compound, space group, theory, remark, result, experimental value
LuLi2GaS4, I-4, DFT-r2SCAN, without LO-TO splitting, highest zone-center phonon 358 cm⁻¹, -
InNbO4, Cmmm, MACE-MPA-0 (machine-learned potential), -, volume 13 Å³ per atom, InNbO4 (P2/c): volume 11.96 Å³/atom (diffraction)
Ta4V3, P6/mmm, TPSS, -, theoretical band gap 0.0 eV, -
Ag2CaSrCl6, R3, DFT-r2SCAN, without LO-TO splitting, highest zone-center phonon 233 cm⁻¹, -